Crystal	Space group	System	Functional	Remark	Result	observed
InGa2SbAs4	Pmm2	-	PBEsol	-	formation energy from the elements -0.02 eV/atom	-
SrAl2O4	C2	(010) in-plane biaxial strain of -0.75%	DD-r2SCANH	-	computed band gap E_g 8.01 eV	unstrained SrAl2O4 (P21): optical gap = 6.5 eV (onset of fundamental absorption in VUV spectra)
Co3AgC	Pm-3m	-	HSEsol	doubtful	mean atomic volume 11.3 Å³ per atom	-
Ti2GeSi3	C2	-	HSE06	doubtful: it includes the strain energy of another functional's geometry	formation energy from the elements -0.52 eV/atom	-